Simulation summary

Compound	Space group	Case	Functional	Remark	Theoretical band gap [eV]	observed
FeCo9Pt2	P3m1	+3% biaxial strain in the (11-20) plane	AM05	-	0.0	-
BaZrO3	I4/mcm	-	HSE06	-	4.8	BaZrO3 (perovskite, Pm-3m): band gap 5.0 eV (powder, optical spectroscopy)
C10H6Se2	P-1	at 1.5 GPa	TPSSh	-	2.8	-
AuGaTe2	I-42d	-	r²SCAN	-	0.0	-
B6As5Sb	Cm	-1% biaxial strain in the (001) plane	HSE12s	-	1.3	-
BaCaTe2	P4/mmm	-	HSE06	-	2.3	-
B-Ta2O5	-	+2.25% uniaxial strain along [100], other dimensions held	GW (G₀W₀@r2SCAN)	-	4.5	Ta2O5 (phase not stated): band gap 4.0 eV (n-type)
W6Si3C2N	P2	+1% biaxial strain in the (001) plane, other dimensions held	r2SCAN-L	-	0.0	-
Hg2Cd3S4Te	R3m	-	r²SCAN	-	0.0	-
Y2Se3	P-3m1	-	HISS	-	2.2	-
Ag2CdSiSTe3	Cm	Cm order with 67% unlike pairs	HSE06	-	1.2	-
GaAl2P3	P3m1	-	PBEsol	-	1.4	-
SrMnSb2	P4/nmm	+1.5% biaxial strain in the (001) plane	r²SCAN	-	0.0	-
PtIn3	I4/mmm	-	r²SCAN	-	0.0	-
SnPSe	Pnna	-3% biaxial strain in the (001) plane, other dimensions held	HSE06	-	2.0	-
ZnAl2B6	P6/mmm	P6/mmm order with 42% unlike pairs	HSE12s	-	0.0	-
Ge4SiC	P3m1	-3% biaxial strain in the (0001) plane, other dimensions held	HSE06	-	0.0	-
Cs2CaMn2Te4	C2/m	-	HSE06	not the ground state	2.3	-
C25H23NSe	C2	-	PBEsol+D3	-	1.8	-
Ti3Te	Pm-3n	-1% uniaxial strain along [001]	r²SCAN	-	0.0	-
La2Lu2SiGeO	I4mm	-	HSE06	-	0.0	-
InAl3N2P2	Cmm2	on the lattice of InAl3N2As2	HSEsol	-	0.0	-
C28H24N2O4S4	P-1	at 2 GPa	revPBE0	-	2.2	-
MoMnAs	P4/nmm	+3% uniaxial strain along [100], other dimensions held	PBEsol	-	0.0	-
anti-K2NiF4-type Ca4Bi2O	-	+0.5% uniaxial strain along [100]	HSE06	-	1.5	-
Ni4B	R-3m	-	r²SCAN	-	0.0	-
C26H16O2	P2_1/c	-	r2SCAN+D3(BJ)	-	2.0	-
Ti2MnRh2CuGa2	P-4m2	-	r²SCAN	-	0.0	-
RuFe3Zn4	P4/mmm	-	HSE06	doubtful: the cell isn't fully relaxed	0.0	-
Ti2Cu3Ru	Cmmm	-	PBEsol+DMFT	-	0.0	-
InYS2	P2	on the lattice of InBiS2	BEEF-vdW	-	0.0	-
CsCl-type CoSi	-	spins alternating (111) planes	MN15-L	-	0.0	-